Computed values

Sr2MgH6 (P-3m1), neutral Li interstitial, 27-atom cell by DFT-PBEsol -> largest shift of a host atom 0.459 Å
rock-salt AlAs (Fm-3m, no. 225), (110) facet, 13.0 Å thick film by SCAN (remark: doubtful: it includes the strain energy of another functional's geometry) -> surface energy 0.75 J/m²
corundum-type In2O3 by DFT-PBE -> lattice constant a 5.565 Å, lattice constant c 14.72 Å, density 7.007 g/cm³, mean distance to the nearest neighbour 2.151 Å, mean distance from In to its 6 nearest neighbours 2.218 Å [measured: a = 5.49, c = 14.52 Å (corundum type), density 7.311 g/cm³ (hexagonal)]
pyrite-type PdSb2, (001) facet, 6.5 Å thick film by DFT-PBEsol -> work function 4.56 eV
HfSe4Te4Zr3, ultrathin sheet by DFT-PBE -> mean distance to the nearest neighbour 2.757 Å, height between the outermost atoms 3.388 Å, lattice constant a 7.737 Å, mean distance from Hf to its 6 nearest neighbours 2.790 Å, mean distance from Zr to its 6 nearest neighbours 2.808 Å
Br3Sb (C2/m, no. 12), ultrathin sheet, 4 ML by hybrid DFT (HSE06) -> ionization potential 7.06 eV
ReCoP (Pnma), (010) surface, 5.7 Å film by DFT (LDA) -> work function 5.23 eV
B3N2P (P3m1, no. 156), Si replacing P, site fraction 1/4 by DFT (LDA) -> density of states within about 0.4 eV of the Fermi level 0.067 states/eV per atom
Ni2CuSn (Ama2), (100) surface, 8.5 Å film by SevenNet-0 (machine-learned potential) -> surface energy 1.09 J/m²
InAl2N3 (Cm) by DFT-PBEsol -> formation energy -0.94 eV per atom
Cl6Cs2Hf (Fm-3m, no. 225) by HSE06@PBE -> theoretical smallest direct gap 5.781 eV [measured: optical gap 5.6 eV (powder, photoluminescence excitation maximum of the intrinsic 375 nm emission)]
Ba2NbO6Ru (Fm-3m, no. 225) by MACE-MPA-0 (machine-learned potential) -> shear modulus (Hill average) 65.94 GPa, Young's modulus (Hill average) 173.5 GPa, highest zone-centre vibration of the computed cell 684.2 cm⁻¹, energy of mixing from BaNbO3 and BaRuO3 in the Pm-3m structure -118.1 meV/atom, Poisson's ratio (Hill average) 0.316, longitudinal speed of sound in a polycrystal 6.014 km/s